DFT results

hybrid DFT (HSE06) gives substitutional selenium on the phosphorus site (Se_P) (site 1 of 2) in In4P2AsSb (space group I-4, No. 82) (1 out of 10) a calculated widest gap near the Fermi level of 0.576 eV and a calculated gap between filled and empty levels of 0.000 eV.

DD-r2SCANH predicts that YGe2TaO8 (space group I-4, No. 82) has a calculated widest gap near the Fermi level of 5.704 eV and a calculated gap between filled and empty levels of 5.704 eV.

DFT (LDA) gives Ir substituting for Ta (3-fold site) in Ba5Ta4O15 (space group P-3m1) (1 in 4) a calculated widest gap near the Fermi level of 1.175 eV and a calculated gap between filled and empty levels of 0.000 eV. As measured, undoped Ba5Ta4O15 (P-3m1) has a band gap of 4.5 eV (powder, diffuse reflectance).

hybrid DFT (HSE06) gives substitutional cadmium on the cobalt site (Cd_Co) (site 2 of 2) in Co2B2O5 (space group P-1, No. 2) (1 out of 8) a calculated widest gap near the Fermi level of 4.356 eV, a calculated gap between filled and empty levels of 4.356 eV, a net spin moment of the cell of 21 μB and a largest spin moment on one atom of 2.718 μB.

hybrid DFT (HSE06) predicts that Sc2CdSe4 (space group I4_1/amd, No. 141) has a calculated widest gap near the Fermi level of 1.373 eV and a calculated gap between filled and empty levels of 1.373 eV.

LC-ωPBE+SOC gives substitutional gallium on the boron site (Ga_B) in In2AlBSb4 (space group Pmm2, No. 25) (1 out of 4) a calculated widest gap near the Fermi level of 4.455 eV and a calculated gap between filled and empty levels of 4.455 eV.

hybrid DFT (HSE06) predicts that a neutral selenium vacancy defect (Vac_Se) (site 4 of 4) in Sn3Ge5Se5Te3 (space group Cm, No. 8) (32 atoms/cell) has a calculated widest gap near the Fermi level of 0.745 eV and a calculated gap between filled and empty levels of 0.745 eV.

DFT (PBEsol) gives CaTiN2 (space group Pmmn, No. 59) a calculated widest gap near the Fermi level of 0.619 eV and a calculated gap between filled and empty levels of 0.619 eV.

DD-RSH-CAM gives substitutional sodium on the rubidium site (Na_Rb) in RbSn2Br5 (space group Fmmm, No. 69) (1 out of 4) a calculated widest gap near the Fermi level of 3.821 eV and a calculated gap between filled and empty levels of 3.821 eV. Experiment gives undoped RbSn2Br5 (I4/mcm) an optical gap of 3.2 eV (powder, optical spectroscopy).

r2SCAN-L predicts that breyite (CaSiO3) (space group P-1, No. 2) has a calculated widest gap near the Fermi level of 5.159 eV and a calculated gap between filled and empty levels of 5.159 eV.

hybrid DFT (HSE06) gives substitutional magnesium on the cadmium site (Mg_Cd) in CdHg2STe2 (space group Cm, No. 8) (1 out of 6) a calculated widest gap near the Fermi level of 0.704 eV and a calculated gap between filled and empty levels of 0.704 eV.

HISS+SOC predicts that Bi substituting for P in zinc-blende GaP (space group F-43m) (6.25% Bi) has a calculated widest gap near the Fermi level of 1.891 eV and a calculated gap between filled and empty levels of 1.891 eV. As measured, GaP (F-43m) has a band gap of 2.25 eV (p-type).

DFT (PBEsol) gives BaHfWN4 (space group P2_1/m, No. 11) a calculated widest gap near the Fermi level of 1.839 eV and a calculated gap between filled and empty levels of 1.839 eV.

hybrid DFT (HSE06) gives delafossite AgAlO2 (space group R-3m) a calculated widest gap near the Fermi level of 2.878 eV and a calculated gap between filled and empty levels of 2.878 eV. When it is measured, the band gap is 3.2 eV (3-layer polytype, powder, diffuse reflectance).

hybrid DFT (HSE06) gives Sc2In2GaN5 (space group R3m, No. 160) a calculated widest gap near the Fermi level of 2.127 eV and a calculated gap between filled and empty levels of 2.127 eV.

r2SCANh predicts that S substituting for Se (site 4 of 4) in W3MoSe8 (space group P-6m2) (1 in 24) has a calculated widest gap near the Fermi level of 1.535 eV and a calculated gap between filled and empty levels of 1.535 eV.

ωB97X predicts that substitutional gold on the copper site (Au_Cu) in stannite Cu2CdGeTe4 (doped with 10% gold) has a calculated widest gap near the Fermi level of 4.843 eV and a calculated gap between filled and empty levels of 4.843 eV.

SCAN+rVV10 gives a neutral Cu-on-Mg antisite in MgCuP (space group F-43m) (24-atom cell) a calculated widest gap near the Fermi level of 0.644 eV and a calculated gap between filled and empty levels of 0.000 eV.

DD-PBE0 gives a neutral silicon vacancy defect (Vac_Si) (site 1 of 2) in BaSr2Mn2Si4O14 (space group C2, No. 5) (46 atoms/cell) (remark: doubtful) a calculated widest gap near the Fermi level of 3.385 eV, a calculated gap between filled and empty levels of 3.385 eV, a net spin moment of the cell of 12 μB and a largest spin moment on one atom of 3.284 μB.

hybrid DFT (HSE06) predicts that P substituting for N (next to 1 C) in MnC4N6 (space group P42/mnm) (1 in 24) (remark: not the ground state) has a calculated widest gap near the Fermi level of 3.709 eV, a calculated gap between filled and empty levels of 3.709 eV, a net spin moment of the cell of 20 μB and a largest spin moment on one atom of 4.449 μB.

r2SCAN0 predicts that CuMoO4-III (space group P-1, No. 2) (remark: not the ground state) has a calculated widest gap near the Fermi level of 4.077 eV, a calculated gap between filled and empty levels of 4.077 eV and a largest spin moment on one atom of 0.811 μB.

DFT (PBEsol) predicts that substitutional fluorine on the oxygen site (F_O) (2-fold site) in BiO2 (space group Pnna, No. 52) (1 out of 32) has a calculated widest gap near the Fermi level of 1.000 eV and a calculated gap between filled and empty levels of 0.000 eV. Measurements on undoped BiO2 (monoclinic, C2/c) find an optical gap of 2.0 eV (powder, UV-Vis diffuse reflectance).

hybrid DFT (HSE06) gives substitutional germanium on the tin site (Ge_Sn) (3-fold site) in monoclinic SnF2 (doped with 6.25% germanium) a calculated widest gap near the Fermi level of 4.125 eV and a calculated gap between filled and empty levels of 4.125 eV.

hybrid DFT (HSE06) predicts that substitutional phosphorus on the selenium site (P_Se) (site 1 of 3) in CdHgSeTe (space group P3m1, No. 156) (1 out of 9) has a calculated widest gap near the Fermi level of 0.280 eV and a calculated gap between filled and empty levels of 0.000 eV.